At the PBEsol level, Al substituting for Ge (5-fold site) in Ni2ZrGe2 (P4/nmm) (1 in 16) shows a substitutional energy of 0.61 eV.
At the r2SCAN level, Bi2 Br2 Mg1 Mn1 S4 (C2/m) (remark: not the ground state) shows a hole effective mass (harmonic mean over directions) of 0.846 m0 and a largest on-site spin moment of 4.474 μ_B.
At the HSE06 level, Cu1 Fr1 O1 (100) (Cmcm) (9.1 Å film) shows an EA of 1.55 eV.
At the PBEsol level, C$_\text{i}^{0}$ in C5 Si1 Ta5 Ti1 (Cm) (36-atom cell) shows an electronic density of states near the Fermi level (within about 0.4 eV) of 0.341 states/eV per atom.
According to BEEF-vdW, a thin (10-10)-oriented layer of Fe3 Ga1 (about 13 Å thick, with Ti for the outermost Fe) (remark: doubtful) has a total magnetic moment per atom of 1.21 μB/atom.
As measured, CuInSe2 (I-42d) has a volume of 24.24 Å³/atom (diffraction). At the PBEsol level, CuInSe$_{2}$ (copper indium diselenide) (I-42m) shows a volume of 25.4 Å³/atom.
At the PBEsol level, a thin (110)-oriented layer of Al1 Mn2 Mo1 (about 8 Å thick) shows an E$_{vac}$ − E$_{F}$ of 4.82 eV.
According to AM05, Ge substituting for Si in Mg3Si2 (P4/mbm) (1 in 16) has an electronic density of states near the Fermi level (within about 0.4 eV) of 0.292 states/eV per atom.
At the r2SCAN+rVV10+SOC level, Ga1 La1 Pd1 (10-10) (P-62m) (18.6 Å film) shows an E$_{vac}$ − E$_{F}$ of 2.52 eV.
According to PBEsol, Co1 Ir2 Mo1 (Cmcm) has an electronic density of states near the Fermi level (within about 0.4 eV) of 0.831 states/eV per atom.
According to BLYP, RuIr2Co (P4/mmm) has an electronic density of states near the Fermi level (within about 0.2 eV) of 1.136 states/eV per atom, an average v$_{F}$ of 4.440 10⁵ m/s, a near-E$_{F}$ spin polarization of -7.28 % and a largest on-site spin moment of 1.165 μ_B.
At the PBEsol level, the (100) surface of HfNb2IrO8 (Cmmm) (10.2 Å film) shows a surface energy σ of 1.62 J m-2.
At the r2SCAN level, a neutral Zr-on-Ru antisite in ZrRuAu2 (P4/mmm) (32-atom cell) (remark: doubtful) shows an electronic density of states near the Fermi level (within about 0.4 eV) of 0.396 states/eV per atom.
According to BEEF-vdW, Si1 Ta1 (P2$_{1}$3) has a formation energy per atom of -0.44 eV atom⁻¹.
According to HSE06, Ba1 O5 Rh1 Sr2 (010) (Immm) (5.9 Å film) (remark: doubtful) has a calculated energy band gap of 1.22 eV.
At the r2SCAN+D3(BJ) level, a two-dimensional (2D) nanosheet of Sb1 Se2 (C2/m) (1 layer) shows a cleavage energy E$_{cl}$ of 0.38 J m-2.